DFT results

- Pd-Au-In compound Pd2Au3In3 (space group Pbam, orthorhombic), (010) surface: r²SCAN+rVV10 surface energy 1.17 J/m2
- zinc aluminum sulfide Zn3Al2S6 (space group R3, rhombohedral), temperature: 300, grain: 1: r²SCAN lattice thermal conductivity along c at 300 K by the Boltzmann equation in r2SCAN 10.64 W/(m K)
- AlB2-type CaSi2: r²SCAN+rVV10 formation energy -0.35 eV/atom [observed: CaSi2 (R-3m): formation enthalpy -113 kJ/mol (give or take 0.017, at 298 K, from vapour pressures by Knudsen effusion)]
- SrZn2O3 (space group Pmn21), carriers: electrons: PBEsol, with HSE06's band energies electron mobility from full matrix elements, along the best axis 150 cm²/(V s), weighted electron mobility, the mobility times the density-of-states mass to the power 3/2 23 cm²/(V s), momentum relaxation time of electrons 24 fs, size of the Seebeck coefficient with 10¹⁸ electrons per cm³, by that model 300 μV/K, acoustic phonons' share of the electrons' resistance, to the nearest 5% 15 %, electrons' density-of-states mass on HSE06's bands 0.32 mₑ
- ferrielectric CuInP2S6: HSE calculated least direct gap 2.69 eV
- Sr-Pd-Hg compound Sr4Pd3Hg (space group Pmm2, orthorhombic): the Boltzmann equation for a metal (r²SCAN, scaled by Ziman's formula, with PBEsol's spin-orbit correction) phonon-limited resistivity at 77 K by Ziman's formula in r2SCAN, with any correction for spin-orbit coupling 5.94 μΩ cm
- AlB2-type CrB2: r²SCAN volume 7.8 Å³/atom [observed: volume 7.82 Å³/atom (diffraction)]
- strontium bismuth oxide Sr4Bi2O (space group I4mm, tetragonal): r²SCAN density 5.85 g/cm³, energy above competing phases -66 meV/atom, cohesive energy 3.80 eV/atom